Simulation summary

Task: estimate the HSE06 result for NbRb2HO3 [I4mm, tetragonal].
Answer: cell volume per atom 17 A^3/atom

Q: What does HSE06 give for KN2H2 [C2/m, monoclinic]?
A: The calculated band-gap energy is 2.9 eV.

Q: What does PBE give for hafnium iron cobalt arsenide (Hf2FeCoAs2) [P-4m2, tetragonal]?
A: The site magnetic moment (max.) is 0.84 μ_B, the saturation magnetization is 0.11 T, the magnitude of the spin polarization at the Fermi level is 81 % and the energy of the lowest non-ferromagnetic order relative to the ferromagnetic state is 7 meV per magnetic atom.

Q: What does r²SCAN+U give for sodium barium iron oxide (NaBaFe4O8) [P-31m, trigonal]?
A: The site magnetic moment (max.) is 3.68 μ_B, the saturation magnetization is 0.05 T, the magnitude of the spin polarization at the Fermi level is 8 % and the energy of the lowest non-ferromagnetic order relative to the ferromagnetic state is -192 meV per magnetic atom.

Q: What does r²SCAN+U give for cesium cobalt oxide (Cs5Co2O7) [Fmm2, orthorhombic]?
A: The cell volume per atom is 25 A^3/atom.

Task: estimate the r2SCAN result for NpNi5 [P6/mmm].
Answer: E_f -0.2 eV per atom

Task: estimate the vdW-DF-cx result for 2H-PbI2.
Answer: E_f -0.6 eV per atom
Measurements on it find a formation enthalpy of -41.85 kcal/mol, or -0.6049 eV/atom (CdI2 type, 298 K).

Task: estimate the PBE result for thorium rhodium antimonide (ThRhSb) [F-43m, cubic].
Answer: crystallographic density Dx 9.99 g/cc, formation energy with respect to competing phases -82 meV/atom and atomisation energy per atom 5.94 eV per atom

Q: What does PBEsol give for RbSiB [C2/m, monoclinic]?
A: The crystallographic density Dx is 3.08 g/cc and the DOS at the Fermi level is 0.33 per eV per atom.

Q: What does a learned potential give for Tl2Pb2Te3 [I-4] (pair: Pb Tl)?
A: The minimum ΔE_swap for one atom pair (MLIP energies and geometries, no DFT relaxation) is 0.12 eV and the lowest alternative site-ordering energy with the crystal as zero, by MLIP on cells optimised with the MLIP and not DFT (smallest cells, or any cell when clearly below zero) is -6 meV/atom.

Q: What does HSEsol give for thallium silver iodide (Tl2AgI3) [R-3, rhombohedral]?
A: The cell volume per atom is 34 A^3/atom.
Measurements on it find a volume of 34.87 Å³/atom (diffraction).

Task: estimate the r²SCAN+rVV10 result for SbSiTe3 [R-3].
Answer: cell volume per atom 33 A^3/atom

Q: What does HSE06 give for PSeS [Fdd2]?
A: The calculated minimum vertical gap between the valence and conduction bands is 2.20 eV.

Q: What does derived from the RPA on the volume (on PBEsol's orbitals) give for strontium mercury cadmium fluoride (SrHgCdF6) [P-6, hexagonal]?
A: The density (RPA) is 7.34 g/cc.

Task: estimate the r2SCAN result for manganese molybdenum oxide (Mn2Mo3O8) [P3m1, trigonal].
Answer: cell volume per atom 11 A^3/atom
When Mn2Mo3O8 (P63mc) is measured, the volume is 11.50 Å³/atom (diffraction).

Task: estimate the r²SCAN+rVV10 result for KN3 [P2/m].
Answer: E_f -0.2 eV per atom
Experiment gives KN3 (I4/mcm) a formation enthalpy of -0.33 kcal/mol.

Q: What does r2SCAN give for CaMnPb intermetallic [P4/nmm, tetragonal]?
A: The site magnetic moment (max.) is 4.23 μ_B, the saturation magnetization is 0.00 T and the energy of the lowest non-ferromagnetic order relative to the ferromagnetic state is -210 meV per magnetic atom.

Task: estimate the G0W0@r²SCAN result for vacancy-ordered double perovskite HfCs2Cl6 (start: r²SCAN).
Answer: minimum direct gap from r²SCAN-based G₀W₀ 7.16 eV and difference between the direct and fundamental band gaps (G0W0 from r2SCAN) 0.00 eV
Experimentally, it has an optical gap of 5.6 eV (powder, photoluminescence excitation maximum of the intrinsic 375 nm emission).

Q: What does r2SCAN give for strontium manganese ruthenium germanide (Sr2MnRuGe2) [P4/nmm, tetragonal]?
A: The E_f is -0.5 eV per atom.

Q: What does the Bethe-Salpeter equation (on r²SCAN's bands) give for calcium mercury fluoride (CaHg2F6) [P-62m, hexagonal] (gap: HSE06)?
A: The lowest singlet exciton binding energy from the Bethe–Salpeter equation is 0.499 eV, the energy of the first bright exciton relative to the lowest singlet exciton is 120 meV, the total oscillator strength of the lowest bright exciton is 0.14 per nm³ and the oscillator strength of the first bright exciton along its strongest polarization direction is 0.2 per nm³.

Task: estimate the r²SCAN+rVV10 result for La2Pd2Pb intermetallic [P4/mbm, tetragonal].
Answer: shear modulus G 29 GPa and tensile modulus 79 GPa

Q: What does r²SCAN+U give for CoSb2O6 [P-31m, trigonal]?
A: The crystallographic density Dx is 6.32 g/cc and the formation energy with respect to competing phases is 82 meV/atom.

Task: estimate the r2SCAN result for V6ReIr intermetallic [Pm-3, cubic].
Answer: net spin moment 0.0 μB per atom

Q: What does r2SCAN give for MnIrP [F-43m]?
A: The crystallographic density Dx is 10.86 g/cc, the formation energy with respect to competing phases is 184 meV/atom, the atomisation energy per atom is 5.03 eV per atom and the DOS at the Fermi level is 0.58 per eV per atom.